DFT results

Task: estimate the DFT-LDA result for Al6Co5Pt in Cmmm, no. 65.
Answer: density of states within about 0.4 eV of the Fermi level 0.578 states/eV per atom, spin polarisation near the Fermi level 5.44 % and largest spin moment on one atom 0.131 μB

Q: What does r2SCAN meta-GGA give for Ni8Co2Ir in C2/m, no. 12?
A: The density of states within about 0.4 eV of the Fermi level is 1.014 states/eV per atom, the spin polarisation near the Fermi level is -65.44 % and the largest spin moment on one atom is 1.968 μB.

Q: What does optB88-vdW give for Co8TiY3 in R3m, no. 160?
A: The density of states within about 0.4 eV of the Fermi level is 1.402 states/eV per atom and the largest spin moment on one atom is 0.000 μB.

Task: estimate the r2SCAN meta-GGA result for NiIr2 in Pnma, no. 62.
Answer: density of states within about 0.4 eV of the Fermi level 1.308 states/eV per atom

Task: estimate the DFT (PBEsol) result for Pd9Co2Mg in I4/mmm, no. 139.
Answer: density of states within about 0.4 eV of the Fermi level 1.256 states/eV per atom, spin polarisation near the Fermi level -44.84 % and largest spin moment on one atom 2.053 μB

Task: estimate the r2SCAN meta-GGA result for chromium monoselenide in I-4m2, no. 119.
Answer: density of states within about 0.4 eV of the Fermi level 0.303 states/eV per atom, largest spin moment on one atom 3.633 μB and orbital moment of the most magnetic element -0.008 μB
Experimentally, CrSe (P63/mmc) has an ordered moment of 2.9 μB (powder, for Cr, in the basal plane, neutron diffraction).

Task: estimate the TM result for WNb2Hf2C5 in R3m, no. 160 (at p = 6 GPa).
Answer: density of states within about 0.4 eV of the Fermi level 0.286 states/eV per atom

Task: estimate the mBEEF result for Sn6Ge5Si in P3m1, no. 156.
Answer: density of states within about 0.4 eV of the Fermi level 0.147 states/eV per atom

Q: What does optB88-vdW give for C18H10F2N2O4 in P-1, no. 2?
A: The density of states within about 0.4 eV of the Fermi level is 0.090 states/eV per atom.

Task: estimate the r2SCAN meta-GGA result for Fe4Mn8In3Ga in Pm-3m.
Answer: density of states within about 0.4 eV of the Fermi level 0.869 states/eV per atom, spin polarisation near the Fermi level -49.15 % and largest spin moment on one atom 3.552 μB

Task: estimate the MS-PBEl result for CrNb2Ta3C6 in P3m1, no. 156.
Answer: density of states within about 0.4 eV of the Fermi level 0.307 states/eV per atom, spin polarisation near the Fermi level -1.50 % and largest spin moment on one atom 2.229 μB

Q: What does AM05 give for Y4Ge3 in I-43d, no. 220 (at p = 1.5 GPa) (remark: doubtful: the average over energy may be far from the value at the Fermi level itself, and can even change the other way)?
A: The density of states within about 0.4 eV of the Fermi level is 0.433 states/eV per atom.

Q: What does MS-PBEl give for In4NP2Sb in P3m1, no. 156 (P3m1-ordered, unlike-pair fraction 20%)?
A: The density of states within about 0.4 eV of the Fermi level is 0.127 states/eV per atom.

Q: What does r2SCAN meta-GGA give for PtNiMg4S8 in C2/m, no. 12 (-0.8% uniaxial deformation along [100]) (remark: doubtful: the average over energy may be far from the value at the Fermi level itself, and can even change the other way)?
A: The density of states within about 0.4 eV of the Fermi level is 0.336 states/eV per atom.

Q: What does rVV10 give for Sn4VTe10 in P-3m1, no. 164?
A: The density of states within about 0.4 eV of the Fermi level is 0.777 states/eV per atom, the spin polarisation near the Fermi level is 21.38 % and the largest spin moment on one atom is 1.983 μB.

Task: estimate the DFT (PBEsol) result for NiPtRu4 in Pm, no. 6 (ordered Pm structure).
Answer: density of states within about 0.4 eV of the Fermi level 1.153 states/eV per atom and energy relative to the Amm2 order -7.191 meV/atom